DFT results

Task: estimate the DFT-r2SCAN result for Ba4Ga12Ge4P6Zn (I-43m, #217).
Answer: mean atomic volume 21.9 Å^3/atom

Q: What does DFT-r2SCAN give for AgMnSe2 (P3m1, #156)?
A: The mean atomic volume is 21.7 Å^3/atom.

Task: estimate the r2SCANh result for Al3As5In2 (Imm2, #44).
Answer: mean atomic volume 24.8 Å^3/atom

Task: estimate the DFT-r2SCAN result for B3FeW3 (Cmcm, #63).
Answer: mean atomic volume 10.3 Å^3/atom

Q: What does r2SCAN+U give for CuK3O2 (P41212, #92)?
A: The mean atomic volume is 20.3 Å^3/atom.

In the lab, Y2Ti2O7 (Fd-3m) shows a volume of 11.70 Å³/atom (293 K, diffraction).
Task: estimate the DFT-r2SCAN result for Y2Ti2O7 (P-1).
Answer: mean atomic volume 12.0 Å^3/atom

Task: estimate the DFT-r2SCAN result for BaPd (Fm-3m, #225).
Answer: mean atomic volume 33.6 Å^3/atom

Task: estimate the DFT-PBEsol result for CaN4 (Pnma).
Answer: mean atomic volume 12.1 Å^3/atom

Q: What does r2SCAN+D4 give for W2Si3As3S4 (P-6)?
A: The mean atomic volume is 21.4 Å^3/atom.

When SrGa2O4 (P21/c) is measured, the volume is 14.42 Å³/atom (diffraction).
Task: estimate the DFT-r2SCAN result for strontium gallate (Pnma, #62).
Answer: mean atomic volume 11.0 Å^3/atom

Task: estimate the DFT-r2SCAN result for LiN16Si8TaW3 (R3m, #160).
Answer: mean atomic volume 10.8 Å^3/atom

Q: What does DFT-r2SCAN give for Co2RhTe4 (Fd-3m)?
A: The mean atomic volume is 21.7 Å^3/atom.